DFT results

At the PET-OMat-S (machine-learned potential) level, SnGaIr$_{2}$Fe$_{4}$ (P-4m2, #115) shows a lowest zone-centre optic mode frequency (negative when imaginary) of 65.63 1/cm.
Measurements on ZnS (P63mc) find a volume of 19.71 Å³/atom (8-layer polytype, diffraction). According to PBEsol+D3(BJ), 8H-ZnS (P63mc) (started as P63mc) has a cell volume per atom of 18.7 Å³ per atom.